First-principles data

r2SCAN predicts that Ca2Br3Cl (Pm) (+1.2% uniaxial strain along [001]) has an effective mass of electrons of 0.78 m_e.
As measured, FeBiO3 (perovskite) has a saturation moment per atom of 0.01 μB (in a saturating field, 5 K, weak ferromagnetism of canted antiferromagnet, epitaxial film, SQUID magnetometry). LDA predicts that rhombohedral FeBiO₃ (R3c, no. 161) (uniaxial strain ∥ [0001]: +2%) (remark: not the ground state) has a magnetic moment of 0.8 μB per atom.
PET-OMAD-S (machine-learned potential) gives Ta2O5 (Cmmm) (remark: without LO-TO splitting) a top zone-centre optical mode of 828 cm-1.
PBEsol gives cubic Laves phase Al₂Sc (at a pressure of 5 GPa) (remark: without LO-TO splitting) a top zone-centre optical mode of 512 cm-1.
PBEsol predicts that SnSi₃C₂Ge₂ (P3m1, no. 156) has a formation enthalpy of 0.1 eV/atom.
Experiment gives Ti2MnO4 (Fd-3m) a density of 4.37 g/cm³ (spinel, pycnometry) and a = 8.63 Å (spinel, approximate value, from solid solution study). r2SCAN gives Ti₂MnO₄ (Fd3̄m, no. 227) a density ρ of 4.535 g/cm3, a ⟨d_NN⟩ of 2.023 angstrom, a cell length a of 8.567 angstrom and a ⟨d_NN⟩ (Ti site, 6-fold coordination) of 2.056 angstrom.
In experiments on FeSe2 (Pnnm), the bulk modulus is 114.1 GPa (marcasite type (ferroselite), single crystal, 298 K, third-order Birch-Murnaghan fit, pressure derivative fixed at 4.6, X-ray diffraction under pressure). PBE gives ferroselite (FeSe₂) a bulk modulus K of 116 GPa.
MACE-MPA-0 (machine-learned potential) gives HfAl₂SrO₆ (P4/mmm, no. 123) a bulk modulus K of 184 GPa.
Experiment gives unstrained Ni0.75Pd0.25 (alloy, Fm-3m) a saturation moment per atom of 0.59 μB. AM05 predicts that Ni₃Pd (P4/mmm, no. 123) (uniaxial strain ∥ [110]: -1.2%) has a magnetic moment of 0.6 μB per atom.
PBEsol predicts that Sn₂ZnHgO₆ (R3, no. 146) (+2.4% biaxial strain in (0001), no Poisson relaxation) (remark: doubtful) has a hole eff. mass (directional harmonic avg.) of 3.668 m_e.
PBE predicts that Al₂GaInSe₆ (R3, no. 146) has a mean atomic volume of 23 Å³ per atom.
In experiments on AlSb (F-43m), the volume is 28.86 Å³/atom (diffraction). PBEsol gives AlSb (Pa3̄, no. 205) a mean atomic volume of 27 Å³ per atom.
r2SCAN predicts that a two-dimensional (2D) nanosheet of ReMoS₄ has a lowest zone-centre optic mode frequency (negative when imaginary) of 119.7 cm-1.
PBEsol predicts that NiPtCoFe (Pmmm, no. 47) (biaxially strained by -0.8% in the (010) plane) has a mean atomic volume of 12 Å³ per atom.
Experiment gives unstrained YAlO3 (P63/mmc) a volume of 12.34 Å³/atom (diffraction). MACE-MPA-0+D3(BJ) (machine-learned potential) predicts that hexagonal YAlO3 (P63/mmc) (-2.4% uniaxial strain along [1-100]) has a mean atomic volume of 12 Å³ per atom.
In the lab, BN (P63/mmc) shows a band gap of 6.4 eV (hexagonal, approximate). rSCAN predicts that h-BN (P63/mmc) has a calculated band gap of 4.1 eV.
PBEsol predicts that WTiN₂ (Pmm2, no. 25) has a density ρ of 11.11 g/cm3, a ⟨d_NN⟩ of 2.137 angstrom, a cell length a of 2.774 angstrom, a b-axis lattice constant of 2.845 angstrom, a unit-cell edge length c of 4.918 angstrom and a ⟨d_NN⟩ (Ti site, 6-fold coordination) of 2.149 angstrom.
PBEsol predicts that CoTiSi (P6̄2m, no. 189) has an electronic density of states near the Fermi level (within about 0.2 eV) of 0.727 states/eV per atom.
Experiment gives Ge (Fd-3m) a longitudinal speed of sound of 5.41 km/s. Experiment gives Ge (cubic, Fd-3m) a transverse speed of sound of 3.207 km/s (0 K). Experiment gives Ge (diamond, Fd-3m) a Debye temperature of 370 K. GFN1-xTB (tight binding) predicts that Ge-III has a longitudinal acoustic velocity (polycrystalline average) of 4.516 km/s, a transverse acoustic velocity v_T in polycrystalline form of 2.662 km/s and a Debye temperature from elastic constants of 311.7 K.
r2SCAN predicts that SnSi₆C₇ (R3m, no. 160) (biaxially strained by -1% in the (0001) plane) has a calculated band gap of 0.8 eV.
SevenNet-0 (machine-learned potential) gives Ru₉WTa₂ (P4/mmm, no. 123) (biaxially strained by -0.5% in the (001) plane) a mean atomic volume of 15 Å³ per atom.
GW (G0W0 from PBEsol) gives LiLaTi2O6 (P4/mmm) a calculated band gap of 3.6 eV.
PBEsol predicts that GaInTe₂ (Pmn2₁, no. 31) has a formation enthalpy of -0.2 eV/atom.
r2SCAN predicts that WMgSr₂O₆ (Fm3̄m, no. 225) (at a pressure of 2 GPa) (remark: doubtful) has an effective mass of electrons of 1.15 m_e.
SCAN predicts that TiCo₂RuSi₈ (P4/mmm, no. 123) (fixed RuCo₂NiSi₈ cell) has a calculated band gap of 0.0 eV.
r2SCAN gives Zn₅SeTe₄ (Imm2, no. 44) (biaxially strained by +2.25% in the (001) plane) a cell length a of 4.360 angstrom, a b-axis lattice constant of 21.80 angstrom, a unit-cell edge length c of 5.855 angstrom, a density ρ of 5.469 g/cm3, a ⟨d_NN⟩ of 2.588 angstrom and a shortest center-to-vertex distance in the Zn coordination polyhedron of 2.483 angstrom.
LDA predicts that Ni₃RuGe₄ (Pm, no. 6) (uniaxial strain ∥ [001]: +3.6%) has an electronic density of states near the Fermi level (within about 0.2 eV) of 0.291 states/eV per atom.
PET-MAD-S 1.6 (machine-learned potential) predicts that Zn₆S₂Se₃Te (P3m1, no. 156) (remark: without LO-TO splitting) has a top zone-centre optical mode of 325 cm-1.
PET-OMat-S (machine-learned potential) predicts that RuMgP₂ (R3m, no. 160) (remark: without LO-TO splitting) has a top zone-centre optical mode of 402 cm-1.
PET-OMAD-S (machine-learned potential) gives a sheet of GeBiSbTe4 (+2% biaxial strain in its plane) a lowest zone-centre optic mode frequency (negative when imaginary) of 30.89 cm-1.
Stillinger-Weber (force field) predicts that Zn₂HgCdTe₄ (Cm, no. 8) (uniaxial strain ∥ [010]: +2%) has an E_strained − E_unstrained of 2.197 meV atom⁻¹ and a tension-positive uniaxial stress of 1.144 GPa.
rev-vdW-DF2 predicts that ReMoTe₄ (P6̄m2, no. 187) (at a pressure of 6 GPa) has a cell length a of 3.453 angstrom, a unit-cell edge length c of 13.21 angstrom, a density ρ of 9.651 g/cm3, a ⟨d_NN⟩ of 2.703 angstrom, a shortest center-to-vertex distance in the Mo coordination polyhedron of 2.709 angstrom and a longest center-to-vertex distance in the Mo coordination polyhedron of 2.709 angstrom.